Relaxed structures from a DFT study of Sb on Zn's site in ZnS (F-43m)

They can include metastable forms and reference structures, such as a clean host or a free molecule. Learned potentials proposed many of the starting structures, and made any amorphous part.

A periodic cell (S64SbZn63, charge +1), relaxed in r2SCAN with forces of up to 0.15 eV/Å left:
128
Lattice="-10.7802 0 10.7802 0 10.7802 10.7802 -10.7802 10.7802 0" pbc="T T T"
Zn -5.367 5.364 0.007
Zn -2.73 2.725 0.067
Sb -10.695 10.634 0.087
Zn -5.412 2.714 2.702
Zn -8.091 5.403 2.69
Zn -2.706 5.408 2.702
Zn -5.391 8.085 2.693
Zn -8.033 10.765 2.748
Zn -2.803 0.045 2.8
Zn -0.052 2.775 2.779
S -4.045 4.047 4.042
S -6.742 6.742 4.039
S -9.447 9.434 4.035
S -12.139 12.129 4.059
Zn -5.388 0.01 5.393
Zn -8.079 2.715 5.37
Zn -2.703 2.713 5.405
Zn -10.774 5.364 5.414
Zn -5.393 5.398 5.387
Zn -0.01 5.386 5.39
Zn -13.48 8.07 5.414
Zn -8.088 8.086 5.389
Zn -2.702 8.081 5.38
Zn -10.785 10.778 5.404
Zn -5.38 10.769 5.401
Zn -8.084 13.468 5.406
S -6.738 4.048 6.736
S -9.437 6.74 6.736
S -4.043 6.739 6.738
S -12.13 9.428 6.74
S -6.742 9.429 6.737
S -14.821 12.131 6.741
S -9.436 12.122 6.743
S -12.128 14.825 6.746
Zn -7.981 0.045 7.98
Zn -0.015 7.997 7.993
Zn -10.714 2.725 8.051
Zn -5.376 2.714 8.078
Zn -13.465 5.382 8.097
Zn -8.079 5.409 8.075
Zn -2.697 5.394 8.084
Zn -16.148 8.071 8.082
Zn -10.781 8.087 8.088
Zn -5.401 8.081 8.078
Zn -2.727 10.715 8.055
Zn -13.474 10.782 8.087
Zn -8.088 10.776 8.088
Zn -10.783 13.473 8.09
Zn -5.388 13.459 8.095
Zn -8.075 16.141 8.085
S -9.425 4.058 9.433
S -12.125 6.734 9.436
S -6.738 6.737 9.435
S -14.821 9.428 9.431
S -9.432 9.428 9.435
S -4.055 9.42 9.444
S -17.502 12.13 9.423
S -12.126 12.123 9.435
S -6.741 12.119 9.438
S -14.815 14.826 9.434
S -9.435 14.819 9.437
S -12.126 17.526 9.435
Zn -8.002 2.776 10.728
Zn -10.777 5.408 10.784
Zn -5.391 5.386 10.771
Zn -2.79 7.996 10.765
Zn -13.473 8.087 10.78
Zn -8.087 8.086 10.782
Zn -16.157 10.779 10.777
Zn -10.78 10.778 10.781
Zn -5.409 10.775 10.788
Zn -13.471 13.474 10.779
Zn -8.089 13.473 10.782
Zn -10.782 16.166 10.779
S -12.127 4.057 12.136
S -14.825 6.739 12.124
S -9.428 6.733 12.133
S -17.525 9.434 12.115
S -12.126 9.427 12.129
S -6.739 9.424 12.136
S -14.819 12.122 12.126
S -9.432 12.124 12.129
S -4.065 12.127 12.142
S -17.492 14.835 12.143
S -12.125 14.82 12.127
S -6.748 14.828 12.127
S -9.445 17.538 12.117
S -14.855 17.47 12.159
S -20.072 12.326 12.268
S -12.392 20.028 12.349
Zn -8.084 5.393 13.478
Zn -10.779 8.086 13.474
Zn -13.472 10.776 13.473
Zn -8.086 10.781 13.475
Zn -16.156 13.468 13.477
Zn -10.779 13.473 13.472
Zn -13.477 16.142 13.487
Zn -16.186 18.855 13.485
Zn -10.792 18.793 13.551
S -12.126 6.737 14.823
S -14.823 9.429 14.819
S -9.426 9.425 14.823
S -17.495 12.128 14.846
S -12.123 12.12 14.821
S -6.738 12.127 14.824
S -14.817 14.799 14.839
S -9.434 14.828 14.814
S -17.513 17.496 14.831
S -20.199 14.835 14.85
S -12.145 17.468 14.868
S -14.853 20.181 14.862
Zn -10.773 10.775 16.153
Zn -13.466 13.459 16.173
Zn -16.167 16.155 16.176
Zn -18.859 18.856 16.158
S -12.117 9.42 17.506
S -14.811 12.111 17.53
S -9.418 12.126 17.497
S -17.503 14.799 17.526
S -12.124 14.799 17.535
S -20.184 17.471 17.488
S -14.814 17.487 17.528
S -17.48 20.182 17.489
S -19.994 20.03 19.953
S -12.162 12.166 20.179
S -14.807 14.798 20.218
S -17.474 17.468 20.197
Zn -18.791 18.793 21.55

A periodic cell (S64SbZn63, charge -1), relaxed in r2SCAN:
128
Lattice="-10.7802 0 10.7802 0 10.7802 10.7802 -10.7802 10.7802 0" pbc="T T T"
Zn -5.388 5.358 0.043
Zn -8.028 8.036 0.029
Zn -2.715 2.722 0.07
Zn -5.407 2.686 2.732
Zn -2.697 5.393 2.713
Zn -5.401 8.094 2.703
Zn -10.76 8.025 2.864
Zn -13.558 10.844 2.889
S -6.743 6.728 4.049
S -4.048 4.039 4.058
S -9.394 9.453 4.066
S -12.101 12.179 4.078
Zn -8.092 2.689 5.414
Zn -5.395 5.385 5.397
Zn -8.076 8.087 5.401
Zn -2.705 8.074 5.402
Zn -16.203 10.785 5.444
Zn -10.776 10.782 5.394
Zn -5.399 10.776 5.394
Zn -13.475 13.48 5.404
Zn -10.779 16.154 5.387
Zn -10.784 5.339 5.466
S -6.738 4.036 6.748
S -4.056 6.723 6.749
S -12.125 9.429 6.748
S -6.741 9.427 6.747
S -12.127 14.81 6.735
S -9.421 6.732 6.753
S -14.827 12.135 6.75
S -9.423 12.129 6.752
Zn -10.806 18.763 8.033
Zn -10.749 2.709 8.128
Zn -13.478 5.369 8.129
Zn -8.078 5.389 8.098
Zn -16.176 8.067 8.113
Zn -10.775 8.081 8.093
Zn -5.426 8.059 8.093
Zn -18.806 10.812 8.082
Zn -13.479 10.781 8.088
Zn -8.08 10.78 8.097
Zn -2.748 10.762 8.079
Zn -16.173 13.473 8.1
Zn -10.779 13.477 8.09
Zn -5.388 13.467 8.096
Zn -13.507 16.109 8.078
Zn -8.084 16.164 8.087
S -14.822 9.431 9.447
S -9.427 9.427 9.45
S -4.135 9.452 9.406
S -12.127 12.124 9.442
S -14.84 14.805 9.447
S -9.425 14.811 9.447
S -12.116 17.399 9.387
S -9.409 4.056 9.456
S -12.122 6.734 9.452
S -6.744 6.719 9.451
S -6.739 12.13 9.454
S -17.514 12.152 9.459
Zn -2.475 8.296 10.562
Sb -11.226 20.939 10.608
Zn -10.769 5.39 10.801
Zn -13.478 8.081 10.793
Zn -8.072 8.083 10.799
Zn -16.177 10.782 10.791
Zn -10.78 10.778 10.79
Zn -5.41 10.777 10.818
Zn -13.481 13.474 10.791
Zn -8.09 13.468 10.795
Zn -10.789 16.14 10.803
Zn -16.135 16.2 10.816
Zn -18.821 13.536 10.852
S -14.827 6.734 12.149
S -17.525 9.437 12.146
S -12.127 9.428 12.143
S -14.824 12.123 12.147
S -14.775 17.543 12.05
S -12.126 4.059 12.16
S -9.424 6.736 12.152
S -6.732 9.416 12.165
S -9.434 12.116 12.151
S -4.05 12.117 12.176
S -20.102 12.294 12.21
S -12.136 14.806 12.155
S -6.751 14.807 12.163
S -17.457 14.876 12.159
S -9.46 17.527 12.155
S -12.517 19.879 12.676
Zn -10.781 8.079 13.493
Zn -13.479 10.778 13.491
Zn -8.087 10.764 13.499
Zn -18.888 10.861 13.452
Zn -21.497 13.512 13.484
Zn -16.168 13.487 13.502
Zn -10.789 13.467 13.498
Zn -18.839 16.177 13.501
Zn -13.509 16.21 13.452
Zn -8.111 16.169 13.492
Zn -16.092 18.826 13.454
S -12.133 6.732 14.841
S -14.826 9.422 14.837
S -9.437 9.424 14.848
S -17.496 12.131 14.85
S -12.128 12.115 14.85
S -14.81 14.828 14.837
S -17.489 17.526 14.83
S -6.752 12.12 14.854
S -9.439 14.808 14.852
S -20.189 14.853 14.861
S -12.138 17.42 14.929
S -14.905 20.2 14.937
Zn -10.793 10.76 16.204
Zn -18.852 13.479 16.174
Zn -13.482 13.476 16.183
Zn -16.166 16.168 16.181
Zn -13.49 18.843 16.199
Zn -18.844 18.857 16.175
S -12.145 9.411 17.531
S -14.85 12.127 17.501
S -9.438 12.119 17.547
S -17.505 14.815 17.534
S -20.191 17.461 17.47
S -17.5 20.199 17.533
S -12.135 14.79 17.567
S -14.824 17.49 17.564
S -19.987 19.972 19.976
S -12.255 12.229 20.139
S -17.485 17.458 20.237
S -14.837 14.809 20.251

A periodic cell (S64SbZn63, charge -2, atomic moments summing to 0.5 μB), relaxed in r2SCAN:
128
Lattice="-10.7802 0 10.7802 0 10.7802 10.7802 -10.7802 10.7802 0" pbc="T T T"
Zn -5.379 5.378 -0.001
Zn -10.726 8.227 2.593
Zn -5.401 2.712 2.698
Zn -2.917 0.17 2.924
S -6.744 6.74 4.042
S -4.052 4.056 4.051
S -9.413 9.466 4.064
S -12.122 12.183 4.063
Zn -8.106 2.708 5.406
Zn -2.698 2.714 5.397
Zn -5.396 5.408 5.394
Zn -8.097 8.099 5.387
Zn -10.796 10.786 5.379
Zn -5.515 0.055 5.514
S -6.742 4.056 6.741
S -9.435 6.745 6.74
S -4.043 6.739 6.743
S -12.145 9.438 6.726
S -6.737 9.429 6.738
S -9.431 12.125 6.736
S -12.125 14.813 6.732
S -14.833 12.158 6.759
Zn -8.104 0.069 8.105
Zn -10.825 2.722 8.123
Zn -5.404 2.71 8.104
Zn -8.088 5.412 8.089
Zn -10.792 8.098 8.071
Zn -5.386 8.098 8.099
Zn -13.488 10.783 8.078
Zn -8.082 10.783 8.083
Zn -10.777 13.471 8.081
Zn -13.485 16.137 8.081
Zn -10.771 18.819 8.082
S -9.426 4.076 9.43
S -12.133 6.747 9.429
S -6.739 6.745 9.436
S -14.835 9.439 9.436
S -9.433 9.433 9.433
S -4.063 9.464 9.415
S -12.13 12.122 9.43
S -6.734 12.124 9.434
S -14.834 14.809 9.438
S -9.422 14.802 9.424
S -12.124 17.431 9.394
S -17.528 12.165 9.453
Zn -13.427 2.693 10.739
Zn -2.545 8.252 10.704
Zn -8.105 2.736 10.829
Zn -10.781 5.398 10.783
Zn -13.483 8.091 10.776
Zn -8.07 8.099 10.791
Zn -16.207 10.782 10.783
Zn -10.78 10.782 10.78
Zn -5.377 10.784 10.798
Zn -13.479 13.476 10.785
Zn -8.081 13.47 10.777
Zn -10.778 16.148 10.778
Zn -16.174 16.168 10.795
Zn -8.085 18.823 10.77
Sb -11.148 20.522 11.156
S -12.134 4.065 12.136
S -14.83 6.747 12.133
S -9.426 6.748 12.135
S -17.549 9.432 12.126
S -12.13 9.433 12.131
S -6.726 9.438 12.146
S -14.832 12.122 12.128
S -9.432 12.123 12.131
S -20.188 12.202 12.113
S -4.061 12.179 12.128
S -17.505 14.843 12.145
S -12.135 14.809 12.134
S -6.737 14.815 12.127
S -9.406 17.444 12.128
S -14.835 17.49 12.072
S -12.925 19.796 12.946
Zn -10.735 2.696 13.427
Zn -18.924 10.848 13.429
Zn -13.477 5.399 13.476
Zn -16.194 8.106 13.464
Zn -10.776 8.09 13.483
Zn -13.481 10.787 13.479
Zn -8.079 10.782 13.487
Zn -16.17 13.488 13.485
Zn -10.787 13.476 13.479
Zn -8.087 16.144 13.484
Zn -18.853 16.179 13.492
Zn -13.473 16.227 13.469
Zn -16.098 18.866 13.468
S -12.133 6.746 14.829
S -14.824 9.427 14.822
S -9.436 9.439 14.835
S -17.507 12.123 14.823
S -12.128 12.121 14.832
S -6.761 12.157 14.835
S -20.209 14.827 14.826
S -14.815 14.835 14.817
S -9.439 14.809 14.836
S -17.505 17.528 14.822
S -12.075 17.474 14.852
S -15.021 20.245 15.022
Zn -13.471 18.866 16.102
Zn -10.778 5.379 16.157
Zn -13.468 8.104 16.191
Zn -16.171 10.788 16.171
Zn -10.785 10.78 16.207
Zn -18.86 13.47 16.156
Zn -13.484 13.486 16.171
Zn -16.169 16.172 16.17
Zn -10.796 16.153 16.189
Zn -18.859 18.863 16.175
S -12.128 9.43 17.548
S -14.822 12.124 17.508
S -9.454 12.163 17.529
S -17.512 14.808 17.514
S -12.143 14.829 17.521
S -20.204 17.478 17.487
S -14.822 17.525 17.51
S -17.574 20.214 17.576
Zn -13.432 10.846 18.924
Zn -16.157 13.47 18.861
Zn -18.858 16.162 18.857
Zn -13.491 16.176 18.858
Zn -16.176 18.862 18.861
S -20.06 20.092 20.056
S -12.113 12.185 20.202
S -14.825 14.824 20.214
S -17.489 17.477 20.207

A periodic cell (S64SbZn63, atomic moments summing to 0.5 μB), relaxed in r2SCAN with forces of up to 0.10 eV/Å left:
128
Lattice="-10.7802 0 10.7802 0 10.7802 10.7802 -10.7802 10.7802 0" pbc="T T T"
Zn -5.353 5.352 0.009
Sb -10.401 10.312 0.379
Zn -5.397 2.706 2.698
Zn -0.051 2.775 2.75
Zn -8.086 5.392 2.694
Zn -8.034 10.773 2.747
Zn -2.803 0.049 2.778
S -4.042 4.047 4.046
S -6.738 6.739 4.043
S -9.44 9.427 4.048
S -12.137 12.13 4.053
Zn -5.388 0.014 5.393
Zn -8.083 2.706 5.384
Zn -2.7 2.709 5.402
Zn -10.772 5.353 5.428
Zn -5.39 5.396 5.391
Zn -0.008 5.382 5.385
Zn -13.476 8.072 5.402
Zn -8.084 8.085 5.396
Zn -2.698 8.086 5.387
Zn -10.783 10.777 5.398
Zn -5.365 10.777 5.417
Zn -8.082 13.468 5.398
S -6.736 4.048 6.739
S -9.432 6.739 6.741
S -4.041 6.737 6.74
S -12.13 9.43 6.739
S -6.738 9.429 6.741
S -14.818 12.132 6.744
S -9.436 12.121 6.741
S -12.128 14.823 6.747
Zn -8.003 0.05 7.979
Zn -5.379 2.71 8.082
Zn -8.084 5.4 8.082
Zn -2.693 5.396 8.087
Zn -16.16 8.073 8.086
Zn -10.783 8.086 8.088
Zn -5.394 8.085 8.083
Zn -13.473 10.78 8.088
Zn -8.086 10.778 8.089
Zn -10.778 13.474 8.089
Zn -5.383 13.467 8.088
Zn -8.074 16.155 8.083
S -9.438 4.053 9.418
S -12.128 6.734 9.433
S -6.738 6.738 9.434
S -14.822 9.431 9.432
S -9.435 9.43 9.435
S -4.053 9.435 9.428
S -17.508 12.131 9.425
S -12.126 12.126 9.435
S -6.74 12.124 9.435
S -14.815 14.824 9.434
S -9.434 14.822 9.435
S -12.124 17.529 9.437
Zn -8.031 2.776 10.73
Zn -10.779 5.395 10.782
Zn -5.397 5.382 10.774
Zn -2.791 8.024 10.757
Zn -13.473 8.086 10.778
Zn -8.086 8.088 10.781
Zn -16.164 10.778 10.779
Zn -10.779 10.782 10.782
Zn -5.395 10.78 10.786
Zn -13.472 13.474 10.783
Zn -8.086 13.474 10.781
Zn -10.778 16.168 10.784
S -12.143 4.053 12.123
S -14.82 6.739 12.129
S -9.431 6.736 12.13
S -17.513 9.427 12.122
S -12.126 9.43 12.127
S -6.737 9.429 12.133
S -14.82 12.121 12.126
S -9.432 12.126 12.13
S -4.056 12.14 12.13
S -17.496 14.835 12.14
S -12.127 14.822 12.129
S -6.742 14.822 12.132
S -14.858 17.47 12.146
S -9.435 17.521 12.126
S -20.039 12.357 12.302
S -12.432 19.987 12.386
Zn -13.48 5.399 13.477
Zn -8.084 5.395 13.478
Zn -16.165 8.085 13.477
Zn -10.78 8.087 13.475
Zn -13.472 10.778 13.475
Zn -8.085 10.782 13.477
Zn -16.164 13.468 13.479
Zn -10.78 13.474 13.475
Zn -13.479 16.155 13.489
Zn -16.179 18.858 13.48
Zn -10.792 18.793 13.552
S -12.127 6.737 14.824
S -14.821 9.43 14.823
S -9.429 9.429 14.824
S -12.126 12.124 14.822
S -6.738 12.131 14.824
S -20.202 14.834 14.846
S -14.821 14.805 14.831
S -9.43 14.822 14.819
S -17.515 17.504 14.829
S -17.484 12.123 14.858
S -12.136 17.455 14.881
S -14.857 20.189 14.862
Zn -10.776 10.781 16.166
Zn -13.474 13.467 16.18
Zn -16.168 16.159 16.174
Zn -18.863 18.859 16.165
S -12.133 9.435 17.509
S -14.809 12.115 17.533
S -9.432 12.14 17.505
S -17.511 14.805 17.521
S -12.127 14.803 17.533
S -20.197 17.471 17.485
S -14.82 17.5 17.522
S -17.48 20.19 17.486
Zn -10.806 8.025 18.771
Zn -13.446 10.803 18.896
Zn -10.803 13.451 18.888
Zn -13.474 16.161 18.868
S -19.955 19.988 19.912
S -12.132 12.14 20.21
S -14.809 14.803 20.214
S -17.461 17.455 20.206
Zn -13.454 13.45 21.538
Zn -18.789 18.792 21.55

A periodic cell (S64SbZn63, charge +2, atomic moments summing to 0.7 μB), relaxed in r2SCAN:
128
Lattice="-10.7802 0 10.7802 0 10.7802 10.7802 -10.7802 10.7802 0" pbc="T T T"
Zn -5.392 5.391 0.01
Sb -10.776 10.771 0.004
Zn -2.781 2.782 0.072
Zn -8.001 8.001 0.064
Zn -5.408 2.708 2.704
Zn -8.077 5.381 2.703
Zn -2.708 5.409 2.705
Zn -5.38 8.078 2.703
Zn -2.786 0.07 2.785
Zn -0.072 2.784 2.782
Zn -10.716 8.001 2.78
Zn -8.004 10.714 2.776
S -4.042 4.041 4.041
S -6.739 6.738 4.041
S -9.437 9.435 4.054
S -12.127 12.125 4.057
Zn -5.391 0.011 5.39
Zn -8.076 2.708 5.372
Zn -2.707 2.707 5.405
Zn -10.77 5.391 5.388
Zn -5.391 5.391 5.389
Zn -0.012 5.391 5.39
Zn -13.475 8.087 5.407
Zn -8.077 8.078 5.401
Zn -2.706 8.078 5.376
Zn -10.781 10.781 5.421
Zn -5.39 10.768 5.39
Zn -8.087 13.474 5.407
S -6.739 4.041 6.738
S -9.435 6.737 6.736
S -4.043 6.738 6.737
S -12.129 9.43 6.741
S -6.738 9.432 6.736
S -14.823 12.124 6.738
S -9.432 12.127 6.742
S -12.127 14.822 6.738
Zn -7.995 0.07 7.994
Zn -10.708 2.782 7.999
Zn -0.066 8 7.999
Zn -2.776 10.71 8.004
Zn -5.375 2.707 8.074
Zn -13.474 5.406 8.087
Zn -8.075 5.409 8.073
Zn -2.705 5.38 8.075
Zn -16.154 8.087 8.085
Zn -10.777 8.089 8.087
Zn -5.404 8.078 8.075
Zn -13.473 10.784 8.088
Zn -8.089 10.777 8.088
Zn -10.785 13.473 8.088
Zn -5.407 13.473 8.087
Zn -8.087 16.152 8.086
S -9.435 4.057 9.435
S -12.13 6.74 9.431
S -6.737 6.737 9.434
S -14.819 9.43 9.431
S -9.433 9.43 9.432
S -4.056 9.434 9.436
S -17.504 12.125 9.434
S -12.128 12.125 9.433
S -6.742 12.127 9.431
S -14.822 14.822 9.434
S -9.432 14.817 9.432
S -12.126 17.505 9.434
Zn -7.998 2.784 10.709
Zn -2.781 8 10.715
Zn -10.781 5.424 10.78
Zn -5.39 5.391 10.769
Zn -13.473 8.089 10.783
Zn -8.089 8.089 10.776
Zn -16.14 10.781 10.779
Zn -10.781 10.78 10.78
Zn -5.422 10.781 10.78
Zn -13.472 13.473 10.776
Zn -8.089 13.473 10.784
Zn -10.781 16.142 10.779
S -12.126 4.057 12.126
S -14.825 6.737 12.126
S -9.431 6.74 12.129
S -17.506 9.435 12.124
S -12.128 9.43 12.127
S -6.742 9.43 12.129
S -14.819 12.127 12.129
S -9.434 12.125 12.127
S -4.058 12.125 12.126
S -17.505 14.833 12.141
S -12.129 14.817 12.128
S -6.739 14.823 12.125
S -14.835 17.503 12.142
S -9.436 17.505 12.124
S -20.112 12.234 12.229
S -12.243 20.103 12.242
Zn -8.087 5.407 13.473
Zn -10.784 8.089 13.472
Zn -5.408 8.087 13.474
Zn -13.473 10.777 13.471
Zn -8.089 10.784 13.471
Zn -16.153 13.474 13.473
Zn -10.777 13.473 13.471
Zn -13.475 16.152 13.473
S -12.127 6.737 14.824
S -14.824 9.432 14.822
S -9.432 9.43 14.818
S -17.507 12.137 14.834
S -12.13 12.127 14.818
S -6.738 12.124 14.822
S -20.2 14.833 14.836
S -14.824 14.821 14.825
S -9.435 14.823 14.821
S -17.517 17.513 14.824
S -12.143 17.503 14.835
S -14.837 20.196 14.837
Zn -10.78 10.781 16.138
Zn -8.087 8.087 16.152
Zn -13.473 13.473 16.154
Zn -16.17 16.17 16.17
S -12.124 9.434 17.504
S -14.833 12.136 17.508
S -9.434 12.125 17.502
S -17.515 14.821 17.517
S -12.139 14.832 17.505
S -20.199 17.503 17.506
S -14.823 17.512 17.517
S -17.504 20.196 17.504
S -12.223 12.224 20.118
S -20.099 20.103 20.097
S -14.835 14.832 20.201
S -17.506 17.503 20.198

A periodic cell (S27SbZn26, charge -1), relaxed in r2SCAN with forces of up to 0.14 eV/Å left:
54
Lattice="-8.0852 0 8.0852 0 8.0852 8.0852 -8.0852 8.0852 0" pbc="T T T"
Sb -8.237 8.518 0.704
Zn -0.294 2.45 2.474
S -4.062 4.056 4.041
S -6.749 6.773 4.011
S -9.539 9.384 4.152
Zn -8.033 2.695 5.391
Zn -2.727 2.724 5.424
Zn -5.401 5.437 5.363
Zn -8.112 8.079 5.413
Zn -2.628 8.057 5.435
S -6.703 4.061 6.731
S -9.453 6.702 6.732
S -4.04 6.738 6.745
S -12.131 9.387 6.689
S -6.753 9.412 6.748
S -9.434 12.129 6.726
Zn -5.224 2.77 7.981
Zn -2.687 5.377 8.046
Zn -8.087 5.394 8.084
Zn -10.797 8.082 8.078
Zn -5.397 8.086 8.1
Zn -8.109 10.783 8.081
Zn -2.757 10.835 8.079
S -9.508 4.118 9.4
S -12.162 6.715 9.392
S -6.743 6.718 9.436
S -9.448 9.417 9.432
S -4.06 9.43 9.447
S -6.765 12.134 9.427
S -12.064 12.165 9.429
S -14.279 9.838 9.73
S -9.692 14.614 9.681
Zn -10.818 5.435 10.773
Zn -13.35 8.085 10.816
Zn -8.095 8.08 10.782
Zn -10.797 10.774 10.796
Zn -5.409 10.802 10.763
Zn -13.553 13.37 10.796
Zn -8.097 13.426 10.827
Zn -2.819 8.072 10.889
S -14.964 12.007 12.04
S -9.442 6.722 12.119
S -6.733 9.43 12.109
S -12.051 9.412 12.233
S -9.428 12.081 12.179
S -12.224 14.737 12.15
Zn -13.551 10.796 13.408
Zn -16.115 13.423 13.399
Zn -10.826 13.447 13.478
Zn -13.533 16.097 13.47
S -14.836 14.737 14.689
S -9.468 9.532 14.801
S -12.202 12.106 14.797
Zn -13.556 13.51 16.083

A periodic cell (S27SbZn26, charge +3), relaxed in HSE06 with forces of up to 0.16 eV/Å left:
54
Lattice="-8.0852 0 8.0852 0 8.0852 8.0852 -8.0852 8.0852 0" pbc="T T T"
Zn -2.802 2.804 0.107
Zn -5.309 5.311 0.114
Zn -5.379 2.697 2.699
Zn -2.702 5.376 2.701
Zn -2.788 0.116 2.792
Zn -0.108 2.799 2.8
Zn -7.97 5.311 2.777
Zn -5.304 7.978 2.784
S -4.042 4.032 4.044
S -6.736 6.737 4.074
S -9.419 9.422 4.071
Zn -5.295 0.117 5.294
Zn -7.98 2.796 5.288
Zn -0.114 5.309 5.307
Zn -2.788 7.979 5.295
Zn -2.702 2.7 5.387
Zn -10.762 5.42 5.407
Zn -5.379 5.377 5.388
Zn -8.083 8.085 5.429
Zn -5.415 10.768 5.413
S -6.748 4.055 6.747
S -9.431 6.734 6.74
S -4.064 6.744 6.743
S -6.737 9.429 6.738
S -9.423 12.094 6.746
S -12.103 9.42 6.752
Zn -5.286 2.8 7.977
Zn -2.778 5.306 7.972
Sb -8.08 0.004 8.084
Zn -8.085 5.43 8.085
Zn -10.742 8.085 8.087
Zn -5.429 8.086 8.084
Zn -8.084 10.742 8.087
S -9.421 4.056 9.423
S -12.101 6.74 9.433
S -6.738 6.734 9.433
S -9.434 9.428 9.435
S -4.061 9.418 9.419
S -6.742 12.094 9.429
S -9.448 14.8 9.447
S -14.794 9.452 9.46
S -12.117 12.136 9.454
Zn -8.086 8.087 10.741
Zn -5.408 5.418 10.763
Zn -10.757 10.768 10.756
S -9.43 6.741 12.1
S -6.748 9.423 12.104
S -12.13 9.451 12.125
S -14.804 12.137 12.139
S -9.449 12.138 12.117
S -12.127 14.807 12.129
S -9.464 9.453 14.8
S -12.141 12.14 14.802
S -14.804 14.796 14.808

A periodic cell (S27SbZn26, charge +2, net moment 1 μB), relaxed in HSE06:
54
Lattice="-8.0852 0 8.0852 0 8.0852 8.0852 -8.0852 8.0852 0" pbc="T T T"
Sb -8.07 8.068 0.015
Zn -2.754 2.775 0.086
Zn -5.308 5.331 0.061
Zn -5.387 2.719 2.697
Zn -2.701 5.402 2.711
Zn -2.767 0.08 2.783
Zn -0.068 2.781 2.776
Zn -8.024 5.332 2.777
Zn -5.313 8.031 2.772
S -4.038 4.041 4.048
S -6.737 6.751 4.06
S -9.424 9.438 4.065
Zn -5.303 0.08 5.317
Zn -7.999 2.774 5.33
Zn -0.054 5.332 5.325
Zn -2.748 8.021 5.335
Zn -2.689 2.719 5.397
Zn -10.755 5.422 5.415
Zn -5.374 5.402 5.386
Zn -8.083 8.099 5.419
Zn -5.4 10.775 5.415
S -6.727 4.069 6.746
S -12.107 9.438 6.747
S -6.735 9.434 6.746
S -9.421 6.746 6.75
S -4.051 6.75 6.756
S -9.415 12.127 6.755
Zn -5.309 2.782 8.018
Zn -2.761 5.331 8.032
Zn -8.078 5.427 8.092
Zn -10.752 8.1 8.087
Zn -5.41 8.101 8.096
Zn -8.077 10.77 8.093
S -9.424 4.07 9.442
S -6.734 6.744 9.437
S -12.111 6.751 9.432
S -9.424 9.434 9.435
S -4.049 9.435 9.44
S -6.74 12.137 9.43
S -14.736 9.526 9.519
S -12.121 12.129 9.465
S -9.535 14.737 9.546
Zn -5.4 5.419 10.771
Zn -8.074 8.102 10.76
Zn -10.755 10.774 10.77
S -9.414 6.749 12.117
S -6.729 9.436 12.121
S -12.112 9.457 12.144
S -14.792 12.129 12.133
S -9.448 12.123 12.147
S -12.12 14.802 12.135
S -14.71 14.737 14.721
S -9.488 9.505 14.768
S -12.108 12.123 14.807

A periodic cell (S27SbZn26, charge +1), relaxed in HSE06:
54
Lattice="-8.0852 0 8.0852 0 8.0852 8.0852 -8.0852 8.0852 0" pbc="T T T"
Zn -2.691 2.709 0.067
Sb -7.951 7.836 0.137
Zn -5.413 2.779 2.672
Zn -2.814 0.1 2.805
Zn -0.058 2.771 2.751
Zn -8.12 5.361 2.766
S -4.046 4.08 4.038
S -6.761 6.766 4.029
S -9.443 9.464 4.067
Zn -5.28 0.102 5.273
Zn -8.017 2.709 5.393
Zn -2.686 2.765 5.398
Zn -10.761 5.393 5.409
Zn -5.398 5.433 5.372
Zn -2.687 8.042 5.398
Zn -8.093 8.112 5.404
Zn -5.38 10.767 5.409
S -6.733 4.077 6.738
S -9.43 6.75 6.74
S -6.744 9.445 6.749
S -12.101 9.465 6.727
S -4.055 6.749 6.753
S -9.419 12.184 6.751
Zn -5.333 2.772 8.025
Zn -2.779 5.349 8.084
Zn -13.402 5.36 8.052
Zn -8.081 5.43 8.089
Zn -10.765 8.112 8.078
Zn -5.406 8.106 8.095
Zn -8.086 10.807 8.084
S -9.43 4.076 9.438
S -6.728 6.742 9.442
S -12.139 6.765 9.41
S -9.421 9.445 9.427
S -4.075 9.466 9.445
S -6.763 12.205 9.408
S -14.734 9.591 9.518
S -12.135 12.095 9.469
S -9.731 14.696 9.682
Zn -10.795 5.432 10.772
Zn -5.393 5.398 10.779
Zn -13.43 8.091 10.825
Zn -8.074 8.106 10.764
Zn -10.762 10.767 10.791
S -9.416 6.749 12.117
S -6.725 9.466 12.095
S -14.788 12.095 12.122
S -12.119 14.781 12.139
S -12.088 9.419 12.168
S -9.43 12.074 12.185
Zn -8.085 5.351 13.395
S -14.574 14.701 14.531
S -12.071 12.074 14.824
S -9.365 9.388 14.889

A periodic cell (S27SbZn26, net moment 1 μB), relaxed in HSE06:
54
Lattice="-8.0852 0 8.0852 0 8.0852 8.0852 -8.0852 8.0852 0" pbc="T T T"
Sb -7.71 7.539 0.367
Zn -5.41 2.768 2.668
Zn -2.813 0.117 2.759
Zn -8.106 5.36 2.767
S -4.052 4.096 4.026
S -6.759 6.776 4.037
S -9.454 9.481 4.047
Zn -5.318 0.119 5.266
Zn -8.112 2.678 5.435
Zn -2.691 2.784 5.386
Zn -5.399 5.447 5.377
Zn -8.104 8.126 5.387
S -6.75 4.087 6.709
S -9.445 6.761 6.719
S -4.051 6.776 6.729
S -12.115 9.483 6.71
S -6.751 9.461 6.729
S -9.425 12.204 6.74
Zn -5.38 2.772 8.014
Zn -10.729 2.678 8.052
Zn -13.393 5.358 8.058
Zn -8.092 5.428 8.071
Zn -2.785 5.387 8.073
Zn -10.777 8.126 8.061
Zn -5.4 8.122 8.081
Zn -8.093 10.817 8.071
S -9.454 4.087 9.414
S -12.126 6.775 9.406
S -6.743 6.761 9.422
S -9.434 9.461 9.414
S -4.072 9.494 9.416
S -12.155 12.107 9.438
S -6.758 12.182 9.405
S -14.723 9.598 9.522
S -9.752 14.656 9.716
Zn -8.149 2.77 10.782
Zn -10.785 5.447 10.765
Zn -5.404 5.408 10.761
Zn -13.437 8.109 10.811
Zn -8.083 8.122 10.764
Zn -10.784 10.792 10.786
S -9.433 6.777 12.114
S -6.747 9.494 12.093
S -14.813 12.105 12.096
S -12.139 14.815 12.111
S -12.095 9.431 12.154
S -9.44 12.087 12.17
Zn -8.09 5.388 13.381
Zn -10.722 8.145 13.527
Zn -13.464 10.791 13.466
Zn -10.787 13.486 13.461
S -14.529 14.656 14.5
S -12.078 12.086 14.807
S -9.374 9.419 14.876
